Calculated properties

Q: What does HSE06@PBE give for In₂GaAlP₄ (Cm)?
A: The calculated bandgap energy is 1.74 eV.
In the lab, Al0.25Ga0.25In0.5P (alloy, F-43m) shows a band gap of 2.25 eV (disordered alloy, at direct-indirect crossover composition).

Task: estimate the DFT-LDA result for the (001) facet of PdNi₄ (C2/m) (film thickness 10.6 Å).
Answer: calculated bandgap energy 0.00 eV

Task: estimate the GGA-PBE result for BaSrIn₂O₅ (Cm).
Answer: calculated bandgap energy 0.95 eV

Task: estimate the DFT-LDA result for a freestanding sheet of Hf₂TiS₆ (C2/m) (thickness 1 layer).
Answer: calculated bandgap energy 0.43 eV

Q: What does HSEsol give for the (10-10) facet of InN (film thickness 12.3 Å)?
A: The calculated bandgap energy is 0.88 eV.
Experimentally, bulk InN (P63mc) has a band gap of 0.7 eV (approximate).

Q: What does GGA-PBE give for the (100) facet of Li₂Mg (Cmcm) (film thickness 12.2 Å)?
A: The calculated bandgap energy is 0.00 eV.

Task: estimate the DFT-LDA result for the (11-20) facet of InAlP₂ (P3m1) (film thickness 18.0 Å).
Answer: calculated bandgap energy 1.22 eV
Measurements on Al0.5In0.5P (alloy, F-43m) find a smallest direct gap of 2.69 eV (film, 5 K).

Q: What does GGA-PBEsol give for a (100) film of HfO2 (about 7 Å thick, with S for the outermost O)?
A: The calculated bandgap energy is 0.00 eV.

Task: estimate the GGA-PBEsol result for the (11-20) surface of In2PBi (R3m) (4.4 Å film).
Answer: calculated bandgap energy 1.32 eV

Task: estimate the DFT-LDA result for the (010) facet of CaAg (Cmcm) (film thickness 11.4 Å).
Answer: calculated bandgap energy 0.00 eV

Task: estimate the GGA-PBE result for the (110) facet of HfTiO₄ (I4₁md) (film thickness 7.1 Å).
Answer: calculated bandgap energy 2.59 eV
Experiment gives HfTiO4 (orthorhombic, Pbcn) an optical gap of 3.42 eV (nanostructure, nanocrystalline sputtered film, allowed indirect transition, optical transmission).

Task: estimate the SCAN result for TaNb₃P₄ (C2).
Answer: calculated bandgap energy 0.00 eV

Task: estimate the rev-vdW-DF2 result for Ba₂Ti₂S₅O (I4/mmm).
Answer: calculated bandgap energy 0.00 eV

Task: estimate the GGA-PBE result for NiCo₂Si₆ (Immm).
Answer: calculated bandgap energy 0.00 eV

Q: What does PBE+U give for a sheet of CuSnO2 (P4mm) (4 layers)?
A: The calculated bandgap energy is 0.00 eV.

Task: estimate the GLLB-SC result for a (10-10) film of GaSb (about 8 Å thick, with P for the outermost Sb).
Answer: calculated bandgap energy 1.29 eV

Q: What does r2SCAN+D3(BJ) give for W₂MoS₄Se₂ (Cm)?
A: The calculated bandgap energy is 1.11 eV.

Q: What does PBE+D3(BJ) give for ZrTiSe4 (P2/m)?
A: The calculated bandgap energy is 0.00 eV.

Q: What does HSE06@PBE give for the (110) facet of InGa₂P₃ (Cmc2₁) (film thickness 3.9 Å)?
A: The calculated bandgap energy is 2.94 eV.

Q: What does TPSS give for HfZrS₄ (Cmmm)?
A: The calculated bandgap energy is 0.46 eV.

Task: estimate the PW91 result for the (001) facet of B20 NiSi (P2₁3) (film thickness 4.5 Å).
Answer: calculated bandgap energy 0.00 eV
Experimentally, bulk NiSi (Pnma) has a band gap of 0 eV (a metal, no gap).

Q: What does r²SCAN give for orthorhombic BaCl₂?
A: The calculated bandgap energy is 5.57 eV.

Q: What does DFT-LDA give for a (110) film of SrMgScCd (about 8 Å thick)?
A: The calculated bandgap energy is 0.00 eV.

Task: estimate the PBE+D3(BJ) result for a sheet of Nb2O5 (P21/m) (1 layer).
Answer: calculated bandgap energy 2.94 eV
Experiment gives bulk Nb2O5 (phase not stated) a band gap of 3.48 eV.